| Compound | Space group | System | experimental value | Theory | Remark | Result |
|---|---|---|---|---|---|---|
| AlNa$_2$H$_5$ | P4/mmm | - | - | PET-OMAD-S (machine-learned potential) | - | lowest optical phonon at the zone centre (negative if imaginary) -257.3 cm⁻¹ |
| Co$_4$TiGe$_3$ | I4/mmm | -1.2% (001) biaxial strain | - | r2SCAN | - | density of states within about 0.2 eV of the Fermi level 0.282 states/eV per atom; spin polarisation near the Fermi level 78.32 %; largest spin moment on one atom 1.049 μB |
| Sn$_2$CdPbS$_4$ | Imma | - | - | PBEsol | - | volume 23.1 Å³ per atom |
| Rb2CuNiCl6 | P-3m1 | -1% biaxial strain in the (0001) plane | - | r2SCAN | doubtful: the average over energy may be far from the value at the Fermi level itself, and can even change the other way | density of states within about 0.2 eV of the Fermi level 0.459 states/eV per atom |
| Ca2NiN2 | I4/mmm | - | volume 15.56 Å³/atom (297 K, diffraction) | HSE06 | - | volume 15.5 Å³ per atom |
| Mg2Cd5O7 | Imm2 | - | - | PBEsol | - | calculated smallest direct gap 0.267 eV |
| Mo$_9$TiTa$_2$ | Immm | - | - | r2SCAN | - | energy of formation -0.14 eV per atom |
| CaSrSb | I4/mmm | - | - | PET-MAD-S 1.6 (machine-learned potential) | - | volume 34.1 Å³ per atom |